According to DFT-PBE, the (100) surface of IrSbTe (Pca21) (9.6 Å film) has a CBM depth below vacuum of 4.62 eV.
At the DFT (LDA) level, a (010) slab of cadmium mercury sulfide (Cd$_5$HgS$_6$) (Cm) (12.6-Å-thick slab) shows a CBM depth below vacuum of 4.64 eV.
At the DFT-PBEsol level, a (100) slab of yttrium aluminum nitride (YAl$_4$N$_5$) (C2/m) (13.0-Å-thick slab) shows a CBM depth below vacuum of 5.10 eV.
According to PBE+D3(BJ), the (110) surface of AlN (F-43m) (9.3 Å film) has a CBM depth below vacuum of 2.95 eV. Experimentally, AlN (P63mc) has an electron affinity of 1.9 eV.
At the DFT (r2SCAN) level, a neutral In-on-Ga antisite in a sheet of InGaSe2 (48-atom cell) (remark: doubtful) shows a CBM depth below vacuum of 3.53 eV.
At the DFT-PBEsol level, the (11-20) surface of MgCd2ZnS4 (P3m1) (6.0 Å film) shows a CBM depth below vacuum of 3.73 eV.
According to PBE+D3(BJ), an ultrathin sheet of titanium tin sulfide (TiSn$_2$S$_6$) (C2/m) (2-layer) has a CBM depth below vacuum of 5.87 eV.
According to DFT-PBE, a (010) slab of Ga$_2$AlNP$_2$ (Cm) (7.3-Å-thick slab) has a CBM depth below vacuum of 3.79 eV.
At the HSE06@PBE level, an ultrathin sheet of ordered MoSe$_{1.4}$Te$_{0.6}$ (Cm) (1L nanosheet) (remark: doubtful) shows a CBM depth below vacuum of 3.59 eV.
According to HSE06@PBE, an ultrathin sheet of 2H-tungsten disulfide (P6$_3$/mmc) (3-layer) has a CBM depth below vacuum of 3.63 eV. In experiments on WS2 (R3m), the electron affinity is 3.62 eV (film, 1 layer, inverse photoemission with UPS).
According to DFT (LDA), a (11$\bar{2}$0) slab of indium gallium magnesium oxide (InGaMgO$_4$) (R3m) (6.6-Å-thick slab) has a CBM depth below vacuum of 4.47 eV.
According to revTPSS, a (11$\bar{2}$0) slab of ordered Mg$_{0.8}$Cd$_{0.2}$S (R3m) (8.1-Å-thick slab) has a CBM depth below vacuum of 3.39 eV.
At the DFT (r2SCAN) level, a (100) slab of alpha-cristobalite-like carbon dioxide (6.0-Å-thick slab) shows a CBM depth below vacuum of 3.39 eV.
At the DFT-PBE level, a (11$\bar{2}$0) slab of ordered Ga$_{0.25}$Al$_{0.75}$Sb (R3m) (11.0-Å-thick slab) shows a CBM depth below vacuum of 4.17 eV.
According to DFT-PBE, the (11-20) surface of ScAlO3 (R3c) (10.1 Å film) has a CBM depth below vacuum of 2.73 eV.
At the DFT-PBE level, a sheet of InAlSe2 (remark: doubtful) shows a CBM depth below vacuum of 3.66 eV.
According to DFT (LDA), a (100) slab of ZnO (zinc oxide) (P4$_2$/mnm) (11.1-Å-thick slab) has a CBM depth below vacuum of 4.92 eV. Measurements on ZnO (P63mc) find an electron affinity of 4.4 eV (approximate value).
According to DFT (LDA), a sheet of In2S3 (R-3m) (1 layer) has a CBM depth below vacuum of 6.06 eV.
At the DFT-PBEsol level, the (10-10) surface of MgTe (P63mc) (11.8 Å film) shows a CBM depth below vacuum of 3.78 eV.
At the DFT-PBE level, a (11$\bar{2}$0) slab of 2H-gallium phosphide (7.7-Å-thick slab) shows a CBM depth below vacuum of 3.69 eV. Experiment gives GaP (cubic, F-43m) an electron affinity of 4 eV.
According to DFT-PBEsol, a (11$\bar{2}$0) slab of ordered CdS$_{0.5}$Se$_{0.5}$ (P3m1) (10.5-Å-thick slab) has a CBM depth below vacuum of 4.37 eV.
According to r2SCAN+D3(BJ), a sheet of BiSbTe3 (P21/m) (2 layers) has a CBM depth below vacuum of 4.31 eV.
At the DFT-PBE level, a (11$\bar{2}$0) slab of ordered InAs$_{0.5}$Sb$_{0.5}$ (P3m1) (9.0-Å-thick slab) shows a CBM depth below vacuum of 4.00 eV.
At the HSE06@PBE level, a (11$\bar{2}$0) slab of gallium aluminum oxide (GaAlO$_3$) (R3c) (9.9-Å-thick slab) shows a CBM depth below vacuum of 4.63 eV.